First-principles data

formula & space group & system & measured & method & remark & cell volume per atom [Å3/atom] \\
\hline
orthorhombic barium metasilicate & P2$_{1}$2$_{1}$2$_{1}$ & P = 6 GPa & - & CHGNet 0.3.0 (machine-learned potential) & - & 15.2 \\
Mn2SnGe & I4mm & - & - & r2SCAN-L & - & 15.1 \\
tetragonal ScPt$_{2}$Au & P4/mmm & - & - & PET-OMAD-S (machine-learned potential) & - & 16.0 \\
rhombohedral Pb$_{3}$CdSe$_{2}$Te$_{2}$ & R$\bar{3}$m & biaxial ε$_{∥}$ = -1.5%, (11$\bar{2}$0) plane & - & r2SCAN & - & 29.9 \\
hexagonal FeGe & P6/mmm & - & FeGe (P213): volume = 12.89 Å³/atom (diffraction) & r2SCAN & doubtful & 14.8 \\
tetragonal AgIn$_{3}$Sb$_{3}$ & I4mm & - & - & BEEF-vdW & - & 27.0 \\
ScIn5B2N8 & P3m1 & - & - & PET-OMat-S (machine-learned potential) & - & 13.6 \\
trigonal HfMoNb & P3m1 & - & - & PET-OMAD-S (machine-learned potential) & - & 17.7 \\